Formula	Space group	System	Theory	Remark	Result	experiment
K₂ZrF₄Br₂	No. 139	-	r2SCAN	doubtful	hole effective mass (harmonic mean over directions) 0.873 m₀	-
KHI₂	No. 166	-	BEEF-vdW	-	hole effective mass (harmonic mean over directions) 1.063 m₀; C11 7.99 GPa; C12 5.98 GPa; C13 7.86 GPa; C33 20.59 GPa	-
CsPo	Pbam	-	r2SCAN	-	hole effective mass (harmonic mean over directions) 0.570 m₀	-
Ni₂SiO₄ spinel	-	at 10 GPa	r2SCAN	-	hole effective mass (harmonic mean over directions) 1.352 m₀; maximum spin magnetic moment on a single atom 1.655 μ_B	Ni2SiO4 (Pnma) at ambient pressure: ordered moment 2.03 μB (for Ni, 2 K, neutron powder diffraction)